DFT results

| Formula | Space group | System | Theory | Result | experiment |
|---|---|---|---|---|---|
| BiSnTe | P-3m1 | start: HSE06 | G₀W₀@HSE06 with spin-orbit coupling | classification margin from one-shot GW 0.39 eV; signed inversion gap at the G0W0 level (negative when bands are inverted) -1.12 eV; lasting inversion energy from one-shot GW -0.39 eV | - |
| GaFe₃O₄F₄ | #11 | - | r2SCAN+U | mean atomic volume 11 Å³ per atom | - |
| OsCoTi₃ | #107 | - | DFT-PBEsol | shear modulus G 91 GPa; modulus of elasticity in tension 237 GPa | - |
| InSi₂Sb | #9 | - | r2SCAN+rVV10 | mean atomic volume 27 Å³ per atom | - |
| Mo₃FeO₆ | #146 | - | r2SCAN+U | calculated density 6.31 g/cc; E_compound − E_competing phases 16 meV atom⁻¹ | - |
| SnBiSbO₆ | #149 | - | DFT-HSE06 | calculated band gap 3.5 eV | SnBiSbO6 (cubic pyrochlore, Fd-3m): band gap 2.83 eV (powder, UV-vis diffuse reflectance) |
| Mn₅Ge₂SiB | #63 | - | DFT-r2SCAN | maximum magnetic moment on an individual atom 2.77 μB; Js 1.39 T; unsigned degree of spin polarisation at EF 31 %; ferromagnetic stabilization energy relative to the lowest competing magnetic order 40 meV per magnetic atom | - |
| Ga₂SiTe₅ | #9 | - | r2SCAN+rVV10 | mean atomic volume 32 Å³ per atom | - |
| La2Mn2ThP2O4 | I4/mmm | - | DFT-HSE06 | maximum magnetic moment on an individual atom 4.06 μB; Js 0.00 T | - |
| NaHgAs | Fddd | (111) surface | r2SCAN+rVV10 | surface energy γ 0.5 J/m² | - |
| PtCr₃ | #223 | - | DFT-r2SCAN | maximum magnetic moment on an individual atom 2.64 μB; Js 0.00 T; unsigned degree of spin polarisation at EF 0.00 %; ferromagnetic stabilization energy relative to the lowest competing magnetic order -394.2 meV per magnetic atom | - |
| GaAgGe₂As₄ | #82 | - | DFT-r2SCAN | net magnetic moment μ 0.0 μB/atom | - |
| Mn6CN2 | Pnnm | - | r2SCAN+rVV10 | mean atomic volume 11 Å³ per atom | - |
| spinel magnesium scandium selenide | #227 | - | r2SCAN+rVV10 | calculated band gap 1.5 eV | optical gap 2.3 eV (a weak edge, below a stronger one near 2.8 eV, at 295 K, from a Tauc plot of absorption, on a powder) |
| ZnGa4As4S | R3m | - | DFT-HSE06 | net magnetic moment μ 0.0 μB/atom | - |
| GaNi₃As₃ | #11 | - | r2SCAN+rVV10 | ΔEf -0.3 eV per atom | - |